Simulation summary

wurtzite BeO, [1-100] axis strained by +3.6%, remaining dimensions unchanged | DFT (r2SCAN) | calculated direct gap Eg,dir 8.078 eV [lab value: unstrained BeO (P63mc): band gap = 10.6 eV]
Cu4SnSiS6 (space group Cm), -2.4% biaxial strain in the (001) plane | DD-PBE0 | calculated direct gap Eg,dir 1.226 eV [lab value: unstrained Cu2Sn0.5Si0.5S3 (alloy, Cc): band gap = 1.4 eV]
Cd₂Be₃S₃Se₂ (space group Imm2) | evGW0@PBEsol | calculated direct gap Eg,dir 2.910 eV
SbSCl (space group P3m1) | HSEsol | calculated direct gap Eg,dir 1.702 eV
PbZrP₂O₈ (space group P-3m1), cell parameters taken from BaZrP₂O₈ | hybrid DFT (HSE06) | calculated direct gap Eg,dir 5.516 eV
BaAu₂Te₂ (space group I4/mmm) | hybrid DFT (HSE06) | calculated direct gap Eg,dir 0.900 eV
SrZrAs₂O₈ (space group C2/m) | hybrid DFT (HSE06) | calculated direct gap Eg,dir 5.466 eV | Voigt–Reuss–Hill shear modulus 36.26 GPa | Young's modulus (Voigt–Reuss–Hill average) 89.18 GPa | Poisson's ratio (Hill) 0.230 | aggregate compressional wave velocity VP 4.993 km/s | polycrystalline transverse sound velocity 2.958 km/s
Sn₅S₄Se (space group I4/mmm) | HISS (remark: doubtful: the k-points may have missed a band edge, or a crossing of bands) | calculated direct gap Eg,dir 0.153 eV [lab value: SnS0.8Se0.2 (alloy, orthorhombic, Pnma): smallest direct gap = 1.2 eV (film, UV-Vis transmission)]
K₂PdSe₂ (space group Immm) | GW (G0W0 from PBE) | calculated direct gap Eg,dir 2.556 eV
Sn₂As₂Te₅ (space group P-3m1) | r2SCAN+rVV10 | calculated direct gap Eg,dir 0.185 eV
Ba4Hf3TiO12 (space group Amm2) | M06-2X | calculated direct gap Eg,dir 8.203 eV
Ba₃Sb₂ (space group P-3m1), cell parameters taken from Ba₃Bi₂ | v2-sregTM | calculated direct gap Eg,dir 0.799 eV
CaSiAs₂ (space group I-42d) | DFT (r2SCAN) | calculated direct gap Eg,dir 1.779 eV
CdHgZnSe₃ (space group Pmm2) | hybrid DFT (HSE06) | calculated direct gap Eg,dir 1.023 eV
LiNbPtHg (space group F-43m) | HLE16 (remark: doubtful: the gap is so narrow that the bands may be crossed or inverted) | calculated direct gap Eg,dir 0.131 eV
Ga₃Al₂P₂As₃ (space group R3m) | DD-RSH-CAM+SOC | calculated direct gap Eg,dir 2.065 eV
Mg₂CdZn₂Te₅ (space group R3m) | hybrid DFT (HSE06) | calculated direct gap Eg,dir 2.090 eV
Al2ZrO5 (space group Cmcm) | DFT (PBEsol) | calculated direct gap Eg,dir 4.941 eV
MgIn₂Se₄ (space group I-42m) | TASK | calculated direct gap Eg,dir 2.356 eV
Ga₄AlSb₅ (space group Imm2) | DFT (PBEsol) | calculated direct gap Eg,dir 0.247 eV [lab value: Al0.2Ga0.8Sb (alloy, F-43m): band gap = 0.94 eV (300 K, cast ingot, p-type 8.6e17 to 2.8e18 cm-3, optical)]
InAl₇N₈ (space group P3m1) | DFT (LDA) | calculated direct gap Eg,dir 1.533 eV
Cd₅S₂Se₃ (space group R3m), under biaxial strain of -0.5% in the (0001) plane | hybrid DFT (HSE06) | calculated direct gap Eg,dir 1.526 eV | E(ε) − E(0) 0.400 meV/atom | direction-averaged in-plane stress σip (positive for tension) -0.467 GPa
MgLa₂TiO₆ (space group C2/m) | r2SCAN0 | calculated direct gap Eg,dir 6.152 eV
BCl₃ (space group P6₃/m), under an applied pressure of 1 GPa | PBEsol+D3(BJ) | calculated direct gap Eg,dir 4.642 eV